DFT results

[DD-r2SCANH] C22F14 [#12]: theoretical smallest direct gap = 4.269 eV; vs expt.: C22F14 (P21/c): optical gap 1.78 eV (film, spectroscopic ellipsometry)